Calculated properties

InAl2NP2 (P3m1) by DFT (PBE) => unit cell dimension a 3.731 angstrom, c lattice constant 9.454 angstrom, D_calc 3.566 g/cc, average distance from each atom to its closest neighbor 2.268 angstrom, minimum atomic pair distance r_min 2.198 angstrom
TaZrSi4 (No. 6) by DFT (PBE) => unit cell dimension a 3.639 angstrom, length of lattice vector b 3.638 angstrom, c lattice constant 7.441 angstrom, D_calc 6.685 g/cc, average distance from each atom to its closest neighbor 2.556 angstrom, average distance from Ta to its 10 nearest neighbors 2.729 angstrom
Al2PSb (P-4m2), Si substituting for Al, 1 in 16 by DFT (PBE) => unit cell dimension a 4.146 angstrom, c lattice constant 5.828 angstrom, average bond length at the dopant site (4 nearest neighbors) 2.501 angstrom, volume change per atom -0.370 %
Ga2PAs (No. 156) by DFT (PBE) => unit cell dimension a 3.964 angstrom, c lattice constant 6.535 angstrom, D_calc 4.582 g/cc, average distance from each atom to its closest neighbor 2.414 angstrom, average distance from Ga to its 4 nearest neighbors 2.435 angstrom
Hf2S (No. 194), sulfur-site bromine (Br_S), 1/8 substitution by DFT (PBE) => unit cell dimension a 3.382 angstrom, c lattice constant 11.98 angstrom, average bond length at the dopant site (6 nearest neighbors) 2.758 angstrom, volume change per atom 1.057 %
alpha-SnO (No. 129), tin-site antimony (Sb_Sn), +0.5% equibiaxial strain parallel to (001), Sb doping level 6.25% by PBE+D3(BJ) => unit cell dimension a 3.857 angstrom, c lattice constant 4.640 angstrom, average bond length at the dopant site (4 nearest neighbors) 2.136 angstrom, volume change per atom -1.716 %
GaCu2Sr (No. 166), gallium-site cadmium (Cd_Ga), 12.5% Cd-doped by DFT (r2SCAN) => unit cell dimension a 4.275 angstrom, c lattice constant 15.96 angstrom, average bond length at the dopant site (6 nearest neighbors) 2.579 angstrom, volume change per atom 1.337 %
InSe, two-dimensional crystal by DFT (PBEsol) => unit cell dimension a 3.985 angstrom, average distance from each atom to its closest neighbor 2.636 angstrom, vertical distance between the top and bottom atoms 5.342 angstrom, average distance from In to its 4 nearest neighbors 2.669 angstrom
GeSe2 (No. 164) by rev-vdW-DF2 => unit cell dimension a 3.625 angstrom, c lattice constant 6.050 angstrom
LiSbSe2 (P21/m) by DFT (PBE) => unit cell dimension a 5.796 angstrom, length of lattice vector b 5.745 angstrom, c lattice constant 5.949 angstrom, β angle of the conventional unit cell 92.17 deg
NbSeTe (No. 186) by PBE+D3(BJ) => unit cell dimension a 3.511 angstrom, c lattice constant 13.10 angstrom, D_calc 7.110 g/cc, average distance from each atom to its closest neighbor 2.654 angstrom, mean interlayer spacing ⟨d⟩ 6.550 angstrom
Al2PAs (No. 160), biaxially strained by +4.5% in the (0001) plane ({111} in cubic notation) by DFT (PBEsol) => unit cell dimension a 4.119 angstrom, c lattice constant 18.87 angstrom
PdPt3Si4 (No. 6), palladium-site silver (Ag_Pd), 1/4 substitution by DFT (PBE) => unit cell dimension a 5.661 angstrom, length of lattice vector b 3.618 angstrom, c lattice constant 6.029 angstrom, average bond length at the dopant site (10 nearest neighbors) 2.735 angstrom, volume change per atom 0.851 %
TiSnSe4 (P21/m), In substituting for Sn, 16.7% In by PBE+D3(BJ) => unit cell dimension a 8.622 angstrom, length of lattice vector b 3.678 angstrom, c lattice constant 8.852 angstrom, average bond length at the dopant site (6 nearest neighbors) 2.747 angstrom, volume change per atom -0.738 %
Sr3P4 (No. 9), phosphorus-site germanium (Ge_P) (8-fold site), 1/16 substitution by DFT (PBEsol) => unit cell dimension a 5.803 angstrom, length of lattice vector b 17.23 angstrom, c lattice constant 7.679 angstrom, average bond length at the dopant site (2 nearest neighbors) 2.369 angstrom, volume change per atom 1.219 %
AlN, nitrogen-site germanium (Ge_N), +2.4% biaxial strain in the (0001) plane, 1/24 doping by DFT (PBEsol) => unit cell dimension a 3.189 angstrom, c lattice constant 4.996 angstrom, average bond length at the dopant site (4 nearest neighbors) 2.287 angstrom, volume change per atom 1.840 %
GaInSb2 (No. 156) by DFT (LDA) => unit cell dimension a 4.431 angstrom, c lattice constant 21.72 angstrom
Ta2TiC3 (P-3m1), S substituting for C (next to 6 Ta), 1 in 12 by DFT (PBEsol) => unit cell dimension a 3.154 angstrom, c lattice constant 7.670 angstrom, average bond length at the dopant site (6 nearest neighbors) 2.420 angstrom, volume change per atom 3.771 %
CaF2-type CoSi2 by DFT (PBEsol) => unit cell dimension a 5.313 angstrom, D_calc 5.099 g/cc, average distance from each atom to its closest neighbor 2.300 angstrom, minimum atomic pair distance r_min 2.300 angstrom; vs measured: a = 5.365 Å, density = 4.9 g/cm³ (cubic, 298 K)
AlGaP2 (No. 115) by DFT (PBE) => unit cell dimension a 3.895 angstrom, c lattice constant 5.502 angstrom
HfZrO4 (No. 65) by DFT (PBEsol) => unit cell dimension a 6.827 angstrom, length of lattice vector b 6.842 angstrom, c lattice constant 3.220 angstrom, D_calc 7.368 g/cc, average distance from each atom to its closest neighbor 2.080 angstrom, average distance from Hf to its 6 nearest neighbors 2.080 angstrom
VAg3O4 (No. 2), oxygen-site fluorine (F_O) (3-fold site), 1/16 substitution by DFT (r2SCAN) => unit cell dimension a 4.999 angstrom, length of lattice vector b 5.614 angstrom, c lattice constant 9.660 angstrom, ⟨dNN⟩ at the dopant site 1.829 angstrom, volume change per atom 1.424 %
W3MoS8 (No. 160) by r2SCAN+D3(BJ) => unit cell dimension a 6.343 angstrom, c lattice constant 18.52 angstrom, D_calc 6.979 g/cc, average distance from each atom to its closest neighbor 2.402 angstrom, mean interlayer spacing ⟨d⟩ 6.172 angstrom
CrLaO3 (No. 167) by DFT (PBE) => unit cell dimension a 5.558 angstrom, c lattice constant 13.31 angstrom; vs measured: a = 5.53, c = 13.354 Å (diffraction)
NbTaC2 (No. 123), carbon-site boron (B_C) (next to 4 Nb and 2 Ta), 1/16 substitution by DFT (PBEsol) => unit cell dimension a 3.148 angstrom, c lattice constant 4.456 angstrom, average bond length at the dopant site (6 nearest neighbors) 2.244 angstrom, volume change per atom 0.520 %
B4N3As (No. 25) by DFT (r2SCAN) => unit cell dimension a 2.775 angstrom, length of lattice vector b 5.630 angstrom, c lattice constant 3.911 angstrom
AlInLi2S4 (No. 82), indium-site gallium (Ga_In), 1/4 substitution by DFT (PBE) => unit cell dimension a 5.672 angstrom, c lattice constant 10.67 angstrom, average bond length at the dopant site (4 nearest neighbors) 2.332 angstrom, volume change per atom -1.477 %
TiHfO4 (No. 113) by DFT (LDA) => unit cell dimension a 4.649 angstrom, c lattice constant 6.091 angstrom, D_calc 7.326 g/cc, average distance from each atom to its closest neighbor 1.951 angstrom, minimum atomic pair distance r_min 1.928 angstrom; vs measured: TiHfO4 (Pbcn): density = 7.21 g/cm³
LaI3 (No. 148) by r2SCAN+D3(BJ) => unit cell dimension a 7.950 angstrom, c lattice constant 21.11 angstrom, D_calc 4.480 g/cc, average distance from each atom to its closest neighbor 3.172 angstrom, mean interlayer spacing ⟨d⟩ 7.038 angstrom; vs measured: LaI3 (Cmcm): density = 5.63 g/cm³
VZr3Hf2N6 (No. 5) by DFT (PBEsol) => unit cell dimension a 5.470 angstrom, length of lattice vector b 9.520 angstrom, c lattice constant 5.463 angstrom, D_calc 9.468 g/cc, average distance from each atom to its closest neighbor 2.210 angstrom, average distance from V to its 6 nearest neighbors 2.215 angstrom
Pb2TeS (No. 123) by DFT (PBEsol) => unit cell dimension a 4.370 angstrom, c lattice constant 6.212 angstrom, D_calc 8.035 g/cc, average distance from each atom to its closest neighbor 3.090 angstrom, minimum atomic pair distance r_min 3.090 angstrom
CdO (No. 136) by DFT (r2SCAN) => unit cell dimension a 6.089 angstrom, c lattice constant 3.663 angstrom